Computed values

- Fe4Ni (C2/m), (100) surface, 5.7 Å film: GGA-PBE density of states within about 0.2 eV of the Fermi level 1.057 states/eV per atom, spin polarisation near the Fermi level -64.90 %, largest spin moment on one atom 2.829 μB
- ReFe3 (P63/mmc): r2SCAN meta-GGA density of states within about 0.2 eV of the Fermi level 0.841 states/eV per atom
- orthorhombic VTiSi₂ (Immm), (1 0 0) face, slab thickness = 6.8 Å: r2SCAN meta-GGA density of states within about 0.2 eV of the Fermi level 0.730 states/eV per atom
- face-centered cubic Al, (3 1 1) face, slab thickness = 10.9 Å: GGA-PBEsol density of states within about 0.2 eV of the Fermi level 0.441 states/eV per atom
- GaAl2 (I4/mmm): GGA-PBE density of states within about 0.2 eV of the Fermi level 0.418 states/eV per atom
- trigonal CuNiSb₂ (P3̄m1), (112̄0) face, slab thickness = 4.0 Å: GGA-PBEsol density of states within about 0.2 eV of the Fermi level 0.497 states/eV per atom
- β-FeB (Pnma): GGA-PBE density of states within about 0.2 eV of the Fermi level 0.783 states/eV per atom, spin polarisation near the Fermi level -74.18 %, largest spin moment on one atom 1.204 μB [expt.: ordered moment 1.1 μB (for Fe, 4 K, magnetisation)]
- Pt₂V, (001) thin film, film thickness ~13 Å: rev-vdW-DF2 density of states within about 0.2 eV of the Fermi level 1.163 states/eV per atom
- CeAgCuGe2 (I-4m2), (100) surface, 4.2 Å film: GGA-PBEsol density of states within about 0.2 eV of the Fermi level 1.670 states/eV per atom, spin polarisation near the Fermi level 78.11 %, largest spin moment on one atom 0.741 μB
- trigonal Nb₂C (P3̄m1): GGA-PBEsol density of states within about 0.2 eV of the Fermi level 0.472 states/eV per atom
- tetragonal Ru₂LaAs₂ (I4/mmm): r2SCAN meta-GGA density of states within about 0.2 eV of the Fermi level 0.486 states/eV per atom
- AlSb (I-4m2), (100) surface, 16.3 Å film: GGA-PBEsol density of states within about 0.2 eV of the Fermi level 0.390 states/eV per atom
- FeTi, (110) thin film, film thickness ~12 Å: GGA-PBEsol density of states within about 0.2 eV of the Fermi level 0.695 states/eV per atom
- monoclinic Al₈Co₃ (C2/m), (1 0 0) face, slab thickness = 8.1 Å: DFT-LDA density of states within about 0.2 eV of the Fermi level 0.435 states/eV per atom
- hexagonal Pt₂Si₃ (P6₃/mmc), (0001) face, slab thickness = 6.1 Å: DFT-LDA (remark: doubtful) density of states within about 0.2 eV of the Fermi level 0.368 states/eV per atom
- rhombohedral CoRh (R3̄m), (112̄0) face, slab thickness = 7.8 Å: PBE+D2 density of states within about 0.2 eV of the Fermi level 1.426 states/eV per atom, spin polarisation near the Fermi level -24.76 %, largest spin moment on one atom 2.008 μB